DFT results

Crystal  Space group  System  observed  Theory  Remark  Result
Y$_{2}$O$_{2}$Te (yttrium oxytelluride)  I4/mmm  -  -  DFT-PBEsol  doubtful  κ$_{ph}$ ∥ c at 300 K 2.135 W m-1 K-1
LiBSiS4  I-4  -  -  DFT-PBEsol  -  atomic volume 18.0 Å³ per atom
ordered CdSe$_{0.6}$Te$_{0.4}$  R3m  +0.75% axial strain in the [0001] direction  -  DFT-r2SCAN  -  ΔE vs. the undeformed cell 0.311 meV/atom; uniaxial stress (tension positive) 0.423 GPa
GeO2  P21/c  -  GeO2 (P42/mnm): volume = 9.22 Å³/atom (diffraction)  DFT-r2SCAN  -  atomic volume 14.9 Å³ per atom
NbAgNi$_{4}$  F-43m  -  -  DFT-PBEsol  -  bulk modulus B$_{0}$ 221 GPa
H$_{2}$AsPZrO$_{6}$  P3  -  -  optPBE-vdW  doubtful  orientationally averaged effective hole mass (harmonic average) 4.152 mₑ
Hg$_{3}$BiClI$_{2}$  Pm  keeping the Cd$_{3}$BiClI$_{2}$ lattice  -  r²SCAN+D4+SOC  doubtful: so small a gap may close between the k-points  calculated energy gap 0.04 eV
Mg$_{3}$BN$_{3}$ (magnesium boron nitride)  P4/mmm  -2.4% axial strain in the [001] direction  -  DFT (LDA)  -  ΔE vs. the undeformed cell 5.161 meV/atom; uniaxial stress (tension positive) -6.611 GPa
ZrCu$_{2}$SiGe  Cmcm  -  -  DFT-r2SCAN  -  heat of formation -0.41 eV/atom
ordered Cd$_{0.25}$Zn$_{0.75}$O  P-4m2  -  Cd0.25Zn0.75O (alloy, P63mc): band gap = 2.46 eV (film, near-band-edge luminescence)  DFT-HSE06  -  calculated energy gap 1.82 eV
MgAgCuIn  F-43m  -  -  DFT-PBEsol  -  lowest ω$_{opt}$(Γ) (< 0 if imaginary) 90.92 cm^-1
InAl4P4N  R3m  -  -  DFT-r2SCAN  -  heat of formation -0.58 eV/atom
K$_{2}$NbRuO$_{6}$  Fm-3m  -  -  DFT (LDA)  -  N(E) within ~0.2 eV of E$_{F}$ 0.524 states/eV per atom
Zr$_{5}$Ru$_{3}$  P4/mmm  -1.5% axial strain in the [110] direction  -  DFT-HSE06  -  atomic volume 18.4 Å³ per atom
Sn$_{4}$S$_{5}$  I4/m  +1.2% biaxial strain parallel to (110)  -  DFT (LDA)  -  N(E) within ~0.2 eV of E$_{F}$ 0.440 states/eV per atom; ΔE vs. the undeformed cell 2.087 meV/atom; mean biaxial stress (tension positive) 1.126 GPa
Li$_{5}$Se  P-62m  keeping the Ag$_{5}$Se lattice  -  HISS  -  N(E) within ~0.2 eV of E$_{F}$ 0.271 states/eV per atom
AgSnGaF$_{6}$  P312  -  -  DFT-PBEsol  -  atomic volume 15.1 Å³ per atom
Pt$_{2}$Cu$_{3}$  R-3m  -2.4% biaxial strain parallel to (0001)  -  DFT-PBEsol  -  N(E) within ~0.2 eV of E$_{F}$ 0.344 states/eV per atom; ΔE vs. the undeformed cell 20.27 meV/atom; mean biaxial stress (tension positive) -11.39 GPa
In$_{2}$Au$_{3}$Sb$_{5}$  R3m  -  -  DFT-HSE06  -  calculated energy gap 0.00 eV
ScCo$_{3}$B$_{2}$  P6/mmm  -  -  DFT (LDA)  -  N(E) within ~0.2 eV of E$_{F}$ 0.486 states/eV per atom
Ti$_{4}$Mo  C2/m  -  -  optB86b-vdW  -  atomic volume 16.4 Å³ per atom
B$_{4}$N$_{3}$P  Pm  -  -  DFT-r2SCAN  -  average electron effective mass 0.43 mₑ
ordered ZnS$_{0.25}$Se$_{0.25}$Te$_{0.5}$  Cm  -3% axial strain in the [010] direction  -  DD-r²SCANH  -  calculated smallest direct gap 1.487 eV
Mg$_{2}$Rh$_{3}$In  Cmmm  -  -  BEEF-vdW  -  N(E) within ~0.2 eV of E$_{F}$ 0.436 states/eV per atom